DFT results

With r2SCAN, we obtain for In₂NSb (R3m, no. 160) (ε_[112̄0] = +0.75%, uniaxial) a N(E) within ~0.2 eV of EF of 0.295 states/eV per atom, a strain energy per atom of 0.192 meV per atom and a uniaxial stress (tension positive) of 0.319 GPa.

With rev-vdW-DF2, we obtain for SnZnSe₂ (P4mm, no. 99) a mass per unit volume of 5.610 g/cc, an avg. NN distance rNN of 2.642 Å, a cell length a of 5.071 Å, a cell parameter along the c axis of 3.937 Å and an average of the 2 shortest interatomic distances from the Se site of 2.541 Å.

Calculations on Hf₂Ti₂VN₅ (I4/mmm, no. 139) (+2% biaxial strain in (001), no Poisson relaxation) with PBEsol yield a N(E) within ~0.2 eV of EF of 0.518 states/eV per atom, a strain energy per atom of 17.42 meV per atom and a mean in-plane normal stress in the tension-positive convention of 13.24 GPa.

Calculations on Zr₂Ta₃C₅ (C2/m, no. 12) (biaxial ε∥ = +1.5%, (001) plane) with PBEsol yield a volume per atom of 11.8 A^3/atom.

Calculations on Ba₃Cr₄O₉ (R3̄, no. 148) with PBE+U yield an E_f of -2.55 eV/atom.

Calculations on ordered Ba₀.₅Ca₀.₅ZrO₃ (Amm2, no. 38) (at the lattice parameters of BaSrZr₂O₆) with PBE0@PBE yield a calculated band-gap energy of 5.96 eV.

With PBE, we obtain for Sn₂SbAuSe₅ (P3m1, no. 156) an E_f of -0.22 eV/atom.

Calculations on NbPt₂ (Immm, no. 71) (at the lattice parameters of VPt₂) with MACE-MPA-0 (machine-learned potential) yield a lowest Γ-point phonon frequency excluding acoustic modes (imaginary reported as negative) of 118.6 cm-1.

With revPBE, we obtain for FePt (R-3m) a N(E) within ~0.2 eV of EF of 0.738 states/eV per atom, a mean magnitude of the group velocity on the Fermi surface of 4.581 10⁵ m/s, a near-EF spin polarization of -49.42 % and a largest atomic spin magnetic moment of 2.907 μB. In experiments on FePt (P4/mmm), the ordered moment is 2.8 μB (for Fe).

With rev-vdW-DF2, we obtain for B2NSb (P3m1) (at 2 GPa) (remark: doubtful: the average over energy may be far from the value at the Fermi level itself, and can even change the other way) a N(E) within ~0.4 eV of EF of 0.265 states/eV per atom.

Calculations on AlB₃N₄ (Imm2, no. 44) (at 1.5 gigapascals) with rev-vdW-DF2 yield an effective mass of electrons of 0.51 m0.

With PET-OMat-S (machine-learned potential), we obtain for HfZr₂N₃ (P2₁/m, no. 11) a volume per atom of 12.0 A^3/atom.

With PBEsol, we obtain for ZrO₂ (P4₂/nmc, no. 137) (at 3 gigapascals) a volume per atom of 10.9 A^3/atom. Experimentally, ZrO2 (P42/nmc) at ambient pressure has a volume of 11.13 Å³/atom (diffraction).

With PBEsol, we obtain for VGe₂Sb (R3m, no. 160) (biaxial ε∥ = +2.4%, (0001) plane) a volume per atom of 19.8 A^3/atom.

Calculations on ZrSi₂N₄ (P2₁/m, no. 11) with r2SCAN yield a mass per unit volume of 3.893 g/cc, an avg. NN distance rNN of 1.778 Å, a cell length a of 7.931 Å, a cell parameter along the b axis of 3.053 Å, a cell parameter along the c axis of 7.943 Å and an angle β between the conventional lattice vectors a and c of 115.5 deg.

With PBEsol, we obtain for WS₂ (P4₂/mnm, no. 136) a N(E) within ~0.2 eV of EF of 0.523 states/eV per atom.

With GLLB-SC, we obtain for ordered Ga₀.₆₂₅Al₀.₃₇₅N (Cm, no. 8) (ε_[001] = +0.75%, uniaxial) an effective mass of electrons of 0.24 m0.

Calculations on ordered GaTe₀.₂₅Se₀.₅S₀.₂₅ (R3m, no. 160) with r2SCAN (remark: doubtful: it includes the strain energy of another functional's geometry) yield an E_f of -0.60 eV/atom.

With PBEsol, we obtain for zinc-blende CdTe a volume per atom of 34.2 A^3/atom. Measurements on CdTe (F-43m) find a volume of 34.01 Å³/atom (diffraction).

With Tersoff (force field), we obtain for wurtzite GaN (P63mc) (-1% uniaxial strain along [0001]) a strain energy per atom of 1.148 meV per atom and a uniaxial stress (tension positive) of -3.212 GPa.

Calculations on a 2D sheet of ReSSe with PBEsol yield a N(E) within ~0.2 eV of EF of 0.443 states/eV per atom.

With MACE-MPA-0 (machine-learned potential), we obtain for BaNi₂PbSi (I4mm, no. 107) (remark: without LO-TO splitting) a highest phonon wavenumber at q = 0 (without LO–TO splitting) of 327 cm-1.

With PBE, we obtain for D03 Fe₃Ga (remark: doubtful: it includes the strain energy of another functional's geometry) an E_f of -0.03 eV/atom.

With PBE, we obtain for Sr₂PbSnO₆ (I4/m, no. 87) a volume per atom of 14.6 A^3/atom.

Calculations on ordered In₀.₅Al₀.₅As₀.₅Sb₀.₅ (Pmm2, no. 25) with PBEsol yield a volume per atom of 28.5 A^3/atom.

With r2SCAN, we obtain for TiTaWCo9 (P3m1) (-1.2% uniaxial strain along [0001]) a volume per atom of 11.3 A^3/atom.

With MACE-MPA-0 (machine-learned potential), we obtain for Pt4SiGe3 (R3) a lowest Γ-point phonon frequency excluding acoustic modes (imaginary reported as negative) of 37.32 cm-1.

With PBE, we obtain for ZrTiNbN₃ (Imm2, no. 44) a volume per atom of 10.9 A^3/atom.

Calculations on InGaAlN₃ (P3m1, no. 156) (ε_[0001] = +1.2%, uniaxial) with HSE06@PBE yield a calculated band-gap energy of 1.46 eV.

With MACE-MPA-0 (machine-learned potential), we obtain for BN (F-43m) an energy difference ΔE with respect to the wurtzite phase of -25.37 meV per atom.

Calculations on CoAgCu (P3m1, no. 156) (under +1.5% shear between [112̄0] and [0001]) with PBEsol yield a N(E) within ~0.4 eV of EF of 0.847 states/eV per atom, a largest atomic spin magnetic moment of 1.640 μB, a strain energy per atom of 0.441 meV per atom and a σ_shear of 0.721 GPa.

Calculations on Cd8SSe4Te3 (P3m1) with LDA (remark: doubtful: it includes the strain energy of another functional's geometry) yield an E_f of -0.42 eV/atom.